RbSb (No. 19) | HSE | V/N: 43.8 Å^3/atom [expt.: volume = 42.17 Å³/atom (diffraction)]
(100) CsCuF<sub>3</sub> surface (No. 140), d<sub>slab</sub> = 9.7 Å | HSE (remark: doubtful: it includes the strain energy of another functional's geometry) | surface energy: 0.22 J/m^2
A15 V<sub>3</sub>Pd, Nb substitutional on vanadium, 1 of 24 replaced | MACE-MPA-0 (machine-learned potential) | energy of substitution: 0.12 eV
β-SrSi2 (I41/amd), Ba substituting for Sr, 1 in 10 | r²SCAN | DOS near E<sub>F</sub> (about ±0.4 eV): 0.288 states/eV per atom
(110) Ba<sub>5</sub>Ag surface (No. 123), d<sub>slab</sub> = 11.7 Å | GGA-PBEsol | work function Φ: 2.37 eV
(100) RbSrSb surface (No. 129), d<sub>slab</sub> = 8.4 Å | rSCAN | VBM depth below vacuum: 3.41 eV
Mg2Cd2S3Se (Cm), (010) surface, 10.3 Å film | r²SCAN | surface energy: 0.49 J/m^2
Zr2TiC2 (C2/m), neutral Ti vacancy, 30-atom cell | GGA-PBEsol | DOS near E<sub>F</sub> (about ±0.4 eV): 0.591 states/eV per atom